Q: What does MS2 give for the magnesium gold nitride Mg₂AuN (R3̄m, #166)?
A: The mean density of states in a window of roughly ±0.2 eV centred on EF is 0.175 states/eV per atom and the mean Fermi speed is 6.020 10⁵ m/s.

Q: What does PBEsol+SOC give for LaBiRuAlO6 (R3)?
A: The mean density of states in a window of roughly ±0.2 eV centred on EF is 0.451 states/eV per atom, the maximum atom-resolved spin moment is 0.682 Bohr magnetons and the maximum on-site orbital magnetic moment (absolute value) is 0.077 Bohr magnetons.

Q: What does r2SCAN+SOC give for the Re-Rh compound ReRh₂ (Cmcm, #63) (at 2.5 GPa)?
A: The mean density of states in a window of roughly ±0.2 eV centred on EF is 0.609 states/eV per atom.

Q: What does HISS give for HfNbSi (Ima2)?
A: The mean density of states in a window of roughly ±0.2 eV centred on EF is 0.447 states/eV per atom.

Task: estimate the GGA-PBEsol result for the scandium cobalt aluminum silicide Sc₃CoAl₃Si₂ (P6̄2m, #189).
Answer: mean density of states in a window of roughly ±0.2 eV centred on EF 0.340 states/eV per atom, VRH shear modulus G 90.57 GPa, Hill Young's modulus EH 215.2 GPa, elastic modulus C11 219.6 GPa, elastic modulus C12 54.05 GPa and elastic modulus C13 69.69 GPa

Task: estimate the HSE12s result for the hafnium niobium nitride HfNb₂N (P4/nmm, #129).
Answer: mean density of states in a window of roughly ±0.2 eV centred on EF 0.620 states/eV per atom

Task: estimate the r2SCAN+SOC result for TiIr2Cu (P4/mmm).
Answer: mean density of states in a window of roughly ±0.2 eV centred on EF 0.834 states/eV per atom and mean Fermi speed 2.766 10⁵ m/s

Task: estimate the r²SCAN result for the Co-Ni-Al compound CoNi₂Al (R3̄m, #166) (on the lattice of CoNi2Cu).
Answer: mean density of states in a window of roughly ±0.2 eV centred on EF 0.767 states/eV per atom, mean Fermi speed 3.600 10⁵ m/s, spin polarization near the Fermi level -60.16 % and maximum atom-resolved spin moment 1.960 Bohr magnetons

Task: estimate the TASK result for InB3AsSb3 (P3m1).
Answer: mean density of states in a window of roughly ±0.2 eV centred on EF 0.224 states/eV per atom

Task: estimate the r²SCAN result for the Sr-Cu-Sn compound SrCu₂Sn₂ (C2/m, #12) (+2% uniaxial strain along [001], other dimensions held).
Answer: mean density of states in a window of roughly ±0.2 eV centred on EF 0.367 states/eV per atom, E(ε) − E(0) 3.204 meV atom⁻¹ and uniaxial stress σ (positive in tension) 2.447 GPa

Task: estimate the r2SCAN-L result for ScTiN (P3m1) (on the lattice of ScZrN).
Answer: mean density of states in a window of roughly ±0.2 eV centred on EF 0.875 states/eV per atom and mean Fermi speed 2.310 10⁵ m/s

Task: estimate the HSE06 result for V4CuZn (P4/mmm).
Answer: mean density of states in a window of roughly ±0.2 eV centred on EF 0.481 states/eV per atom

Task: estimate the PBEsol+SOC result for Sr2PdCuP2 (P-6m2).
Answer: mean density of states in a window of roughly ±0.2 eV centred on EF 0.228 states/eV per atom

Q: What does GGA-PBEsol give for SrCu₂SiAs (I4mm, #107)?
A: The mean density of states in a window of roughly ±0.2 eV centred on EF is 0.238 states/eV per atom, the VRH shear modulus G is 56.55 GPa, the Hill Young's modulus EH is 139.6 GPa, the elastic modulus C11 is 166.8 GPa, the elastic modulus C12 is 37.77 GPa and the elastic modulus C13 is 56.10 GPa.

Q: What does MS-B86bl give for Ti3Ge (Pm-3n)?
A: The mean density of states in a window of roughly ±0.2 eV centred on EF is 1.439 states/eV per atom.

Task: estimate the r²SCAN result for CaLa2Ga3 (P4/mmm).
Answer: mean density of states in a window of roughly ±0.2 eV centred on EF 0.679 states/eV per atom

Task: estimate the rVV10 result for OsOBr₂ (Immm, #71) (on the lattice of OsOCl2).
Answer: mean density of states in a window of roughly ±0.2 eV centred on EF 0.251 states/eV per atom and mean Fermi speed 7.251 10⁵ m/s

Q: What does LDA give for InAlNSb (R3m, #160)?
A: The mean density of states in a window of roughly ±0.2 eV centred on EF is 0.409 states/eV per atom.

Task: estimate the HSE12s result for the iron boride FeB (Cmcm, #63).
Answer: mean density of states in a window of roughly ±0.2 eV centred on EF 0.166 states/eV per atom, spin polarization near the Fermi level -25.13 % and maximum atom-resolved spin moment 3.310 Bohr magnetons
Experiment gives FeB (Pnma) an ordered moment of 1.1 μB (for Fe, 4 K, magnetisation).

Q: What does r²SCAN give for the W-Cu-Ni compound WCuNi₂ (I4̄m2, #119)?
A: The mean density of states in a window of roughly ±0.2 eV centred on EF is 0.850 states/eV per atom and the mean Fermi speed is 2.316 10⁵ m/s.

Q: What does BEEF-vdW give for SrZn2Bi2 (P-3m1)?
A: The mean density of states in a window of roughly ±0.2 eV centred on EF is 0.101 states/eV per atom.

Q: What does GGA-PBEsol give for full-Heusler TiCo₂Ga?
A: The mean density of states in a window of roughly ±0.2 eV centred on EF is 0.479 states/eV per atom, the mean Fermi speed is 2.775 10⁵ m/s, the spin polarization near the Fermi level is 64.67 % and the maximum atom-resolved spin moment is 0.580 Bohr magnetons.

Task: estimate the HSE06 result for the calcium tin antimonide CaSn₂Sb (P4/mmm, #123) (-3% biaxial strain in the (001) plane).
Answer: mean density of states in a window of roughly ±0.2 eV centred on EF 0.453 states/eV per atom and mean biaxial stress (tension positive) -2.615 GPa

Q: What does HISS give for the magnesium aluminum silicide Mg₂AlSi (Amm2, #38) (on the lattice of Mg2GaSi)?
A: The mean density of states in a window of roughly ±0.2 eV centred on EF is 0.175 states/eV per atom and the mean Fermi speed is 10.06 10⁵ m/s.